DFT results

r²SCAN run on WTiSi2 (No. 25), (001) plane strained biaxially by +1% finished: longest Ti–X distance (X = first-shell neighbor) = 3.097 Å, ε_zz (z normal to the (001) plane) = -1.063 %
PBE run on CaTl3 (No. 221) (remark: doubtful) finished: mean magnitude of the group velocity on the Fermi surface = 8.379 10⁵ m/s
LDA run on Ag2TaNbO6 (No. 146), (11-20) plane strained biaxially by +0.8% finished: calculated direct gap E_g,dir = 1.895 eV
SevenNet-l3i5 (machine-learned potential) run on fluorite-type nickel disilicide, applied [001]–[110] shear of +2.25% finished: minimum optical phonon frequency ω_min at the Γ point (imaginary modes negative) = 261.2 1/cm
rigid-ion Morse (force field) run on Ba2ZrTiO6 (No. 225), under 6 GPa finished: cell volume per atom = 13.3 Å³/atom
rSCAN run on HfSn2SiO8 (No. 47), (001) plane strained biaxially by -1% finished: CBM effective mass = 0.33 m_e
PBE run on SrCo2O3 (No. 65), FM spin arrangement finished: density of states within about 0.4 eV of the Fermi energy = 0.852 states/eV per atom, degree of spin polarisation around E_F = -69.03 %, maximum atom-resolved spin moment = 1.455 Bohr magnetons
MACE-MPA-0+D3(BJ) (machine-learned potential) run on HfZr3O8 (No. 1) finished: Hill shear modulus = 80.98 GPa, aggregate Young's modulus Y (VRH) = 211.2 GPa
PET-MAD-S 1.6 (machine-learned potential) run on PdZnAl6 (No. 47), uniaxial strain ∥ [100]: -1% finished: cell volume per atom = 15.1 Å³/atom
PBE run on AuGaTe2 (No. 129), (001) plane strained biaxially by -1.5% (remark: doubtful) finished: E(ε) − E(0) = 4.862 meV per atom
LDA run on Sn4C3Ge (No. 156) (remark: doubtful: it includes the strain energy of another functional's geometry) finished: E_f = 0.82 eV/atom
PET-OMAD-S (machine-learned potential) run on luzonite-type InGa3As4 finished: cell volume per atom = 24.1 Å³/atom
GFN1-xTB (tight binding) run on Ga3O4 (Fd-3m), +1.6% uniaxial strain along [001] finished: E(ε) − E(0) = 1.036 meV per atom, uniaxial stress (tension positive) = 1.764 GPa
MACE-MPA-0 (machine-learned potential) run on TlAu3O2 (No. 164) (remark: doubtful: it relaxed to a cell whose proportions differ from the given one's by over 8%) finished: Hill shear modulus = 4.88 GPa, aggregate Young's modulus Y (VRH) = 13.23 GPa, single-crystal elastic constant C11 = 31.99 GPa, single-crystal elastic constant C12 = 19.46 GPa, single-crystal elastic constant C13 = 10.89 GPa, single-crystal elastic constant C33 = 12.97 GPa
PET-OMat-S (machine-learned potential) run on Ba2ScTaS6 (No. 148) finished: E_f = -1.68 eV/atom
HSE06@PBE run on InGa2AlO6 (R3), +3% uniaxial strain along [0001], other dimensions held finished: calculated E_gap = 4.10 eV
PET-MAD-S 1.6+D3(BJ) (machine-learned potential) run on CdBe3S3Se (P3m1) finished: Hill shear modulus = 41.69 GPa, aggregate Young's modulus Y (VRH) = 106.4 GPa, single-crystal elastic constant C11 = 131.8 GPa, single-crystal elastic constant C12 = 48.74 GPa, single-crystal elastic constant C13 = 41.36 GPa, single-crystal elastic constant C33 = 194.9 GPa
HSE06@PBE run on AgCd2AlS4 (Pmn21), +2% biaxial strain in the (001) plane finished: calculated direct gap E_g,dir = 2.590 eV
PBE run on CdPb5O6, sheet, at the lattice parameters of CdSn5O6 (remark: doubtful) finished: IP = 4.73 eV
PBEsol run on BiInS3, sheet finished: electron affinity χ = 4.78 eV
r2SCAN+D3(BJ) run on In4Ga4S3Se5 (No. 156) finished: CBM effective mass = 0.16 m_e
PBEsol run on Sn2Si3CGe4 (No. 160), under 2 GPa finished: lattice constant a = 3.881 Å, lattice parameter c = 48.58 Å, density ρ = 4.908 g/cc, mean distance to the closest neighbouring atom = 2.353 Å, distance from silicon to the closest atom in its first coordination shell = 2.282 Å, longest Si–X distance (X = first-shell neighbor) = 2.385 Å
MEAM (force field) run on MnFe4Co5 (No. 10) finished: cell volume per atom = 11.5 Å³/atom
GFN1-xTB (tight binding) run on GaP (P63mc), on the lattice of InP (remark: without LO-TO splitting) finished: maximum zone-center phonon frequency (no LO-TO splitting) = 243 1/cm [lab value: unstrained GaP (F-43m): highest zone-centre phonon = 366 cm⁻¹ (300 K, infrared reflectivity)]